Calculated properties

compound & symmetry & case & measured & functional & remark & mean electron effective mass [m_e] \\
\hline
cubic strontium titanium oxide & - & at 20 GPa & SrTiO3 (Pm-3m): electron mass 1.8 mₑ (roughly, a density-of-states mass, at light doping, below 9 K, from the electronic specific heat, on Nb-doped single crystals) & PBEsol & - & 0.49 \\
AlBN2 & R3 & - & - & r²SCAN+D4 & - & 0.53 \\
rhombohedral Zn$_4$SnSe$_4$Te & R3m & - & - & rev-vdW-DF2 & - & 0.12 \\
cubic lithium iodide (LiI) & Fm$\bar{3}$m & - & - & PBEsol & - & 0.55 \\
HfTiN2O & Cm & +2.25% shear strain between [100] and [010] & - & PBE & doubtful: the cells may differ in a second way, such as a distortion that only some of them made, so their differences needn't come from the stated change & 2.06 \\
cubic Ba$_3$PbS$_4$ & Pm$\bar{3}$m & - & - & r²SCAN & - & 0.24 \\
monoclinic In$_4$SiO$_8$ & C2/m & at 1.5 GPa & - & mBJ & - & 0.34 \\
tetragonal Pb$_3$Zr$_2$O$_7$ & I4/mmm & - & - & r²SCAN+rVV10 & - & 0.42 \\
tetragonal LaYAl$_2$O$_6$ & I$\bar{4}$2m & -0.5% isotropic strain within the (001) plane & - & AM05 & - & 0.60 \\
Na2LiGa3S3Se3 & P31c & - & - & PBE+D3 & - & 0.42 \\
trigonal ordered Ga$_{0.5}$Al$_{0.5}$P & P3m1 & under uniaxial strain of +1% in the [0001] direction & - & r²SCAN & - & 0.29 \\
YInGa4Al2N8 & Pm & +2.4% uniaxial strain along [100] & - & PBE & - & 0.19 \\